orthorhombic ordered Ba₀.₅Sr₀.₅RuO₃ (space group Amm2) by revPBE → formation energy from the elements -1.54 eV/atom
rhombohedral ordered Mg₀.₅Zn₀.₅HfO₃ (space group R3) by DFT-PBE → calculated smallest valence-to-conduction band gap at the same k-point 4.653 eV
tetragonal AlGa₂N₃ (space group I4̄m2), +4.5% shear strain between [100] and [001] by HSE06@PBE → calculated band gap 3.61 eV; vs measured: AlGa2N3 (alloy, P63mc): band gap 4.09 eV (film, photoluminescence peak)
rhombohedral BiAlPd₂Fe₄ (space group R3m) by revPBE → calculated band gap 0.00 eV
rhombohedral Sn₃Zr₃N₈ (space group R3) by mBJ → calculated smallest valence-to-conduction band gap at the same k-point 2.119 eV
tetragonal Co₅NbTa₂Ti₂ (space group P4/mmm), -3% biaxial strain in the (110) plane by DFT-PBEsol → electronic density of states near the Fermi level (within about 0.2 eV) 1.156 states/eV per atom, mean biaxial stress (tension positive) -7.117 GPa
Ta2CN (space group P3m1), -2% biaxial strain in the (0001) plane by DFT-PBE → electronic density of states near the Fermi level (within about 0.2 eV) 0.567 states/eV per atom, average Fermi velocity 3.597 10⁵ m/s, ΔE vs. the undeformed cell 9.389 meV/atom, mean biaxial stress (tension positive) -5.693 GPa
tetragonal LaScO₃ (lanthanum scandate) (space group I4/mcm) by DFT-PBE → electron effective mass 0.90 m0
Ba2SnO4 (space group Pnma) by DFT-PBEsol → hole effective mass (harmonic mean over directions) 1.319 m0
B6N5P (space group Cm), +1.2% biaxial strain in the (001) plane by MACE-MPA-0 (machine-learned potential) → ΔE vs. the undeformed cell 3.469 meV/atom, mean biaxial stress (tension positive) 6.563 GPa
tetragonal MoGeSi (space group I4mm) by DFT (LDA) → average volume per atom 13.8 Å³/atom
trigonal Ga₂InYO₆ (space group P3̄m1) by DFT-PBEsol → lowest ω_opt(Γ) (< 0 if imaginary) 90.72 cm-1
monoclinic ordered In₀.₂Ga₀.₄Al₀.₄Sb (space group Cm), +0.8% biaxial strain in the (010) plane by DFT-PBE (remark: doubtful: the gap is so narrow that the bands may be crossed or inverted) → calculated smallest valence-to-conduction band gap at the same k-point 0.066 eV
tetragonal InYN₂ (space group P4/mmm) by PET-OMat-S (machine-learned potential) → average volume per atom 14.0 Å³/atom
ScGaSi2O7 (space group C2), at 10 GPa by DFT-PBEsol → average volume per atom 10.3 Å³/atom
NaCs₂SbCl₆ double perovskite (space group Fm3̄m) by PET-MAD-S 1.6 (machine-learned potential) → isotropic aggregate VP 3.332 km/s, isotropic aggregate VS 1.893 km/s, θD^el 198.8 K
orthorhombic OsNbO₄ (space group Cmmm) by DFT-PBE → formation energy from the elements -1.68 eV/atom
HfTiVN3 (space group I4mm) by PET-OMat-S (machine-learned potential) (remark: without LO-TO splitting) → highest optical phonon frequency at Γ 628 cm-1
rhombohedral V₂BaSb₂O₇ (space group R32) by PBE+U → maximum site-projected spin moment 1.830 Bohr magnetons
cubic Rh (rhodium) (space group Fm3̄m) by DFT-PBEsol → electronic density of states near the Fermi level (within about 0.2 eV) 1.272 states/eV per atom, average Fermi velocity 6.198 10⁵ m/s
TiHfCN (space group Pm) by DFT-r2SCAN → electronic density of states near the Fermi level (within about 0.4 eV) 0.288 states/eV per atom
rhombohedral ordered Mg₀.₈Zn₀.₂O (space group R3̄m) by DFT-r2SCAN (remark: doubtful: it includes the strain energy of another functional's geometry) → formation energy from the elements -2.68 eV/atom
rhombohedral ordered NiGa₀.₂₅Al₁.₇₅ (space group R3m) by DFT-PBEsol → electronic density of states near the Fermi level (within about 0.4 eV) 0.425 states/eV per atom
Cu2NbBiO6 (space group R-3) by SevenNet-l3i5 (machine-learned potential) → bulk modulus K 122 GPa
cubic AlCuRu (space group F4̄3m) by DFT-PBEsol → lowest ω_opt(Γ) (< 0 if imaginary) 221.6 cm-1
hexagonal ZnAu₅Pt₆ (space group P6̄m2), +1.6% biaxial strain in the (10-10) plane by PW91 → electronic density of states near the Fermi level (within about 0.4 eV) 0.518 states/eV per atom
orthorhombic ordered Cd₀.₅Mg₀.₅SnO₂ (space group Pmm2), at 6 GPa by PBE+D3(BJ) → calculated band gap 0.00 eV
trigonal MnLi₂N₂ (space group P3̄m1), -0.75% uniaxial strain along [1-100] by LAK → maximum site-projected spin moment 3.086 Bohr magnetons, ΔE vs. the undeformed cell 0.546 meV/atom, longitudinal stress in uniaxial tension (+) or compression (−) -2.494 GPa
rhombohedral ReK₂Cl₃Br₃ (space group R3m), +1.5% shear strain between [0001] and [1-100] by DFT-PBE → net magnetic moment μ 0.33 μ_B/atom
rhombohedral GeSb₂Se₂Te₂ (space group R3m), -1.6% biaxial strain in the (0001) plane by rev-vdW-DF2 → ΔE vs. the undeformed cell 3.663 meV/atom, mean biaxial stress (tension positive) -1.294 GPa
B20 cobalt monosilicide by DFT-PBEsol (remark: without LO-TO splitting) → highest optical phonon frequency at Γ 440 cm-1; vs measured: highest zone-centre phonon 423.4 cm⁻¹ (B20 cubic, single crystal, 40 K, inelastic neutron scattering)
tetragonal FeMnCaP₂ (space group I4̄m2) by LAK → electronic density of states near the Fermi level (within about 0.2 eV) 0.794 states/eV per atom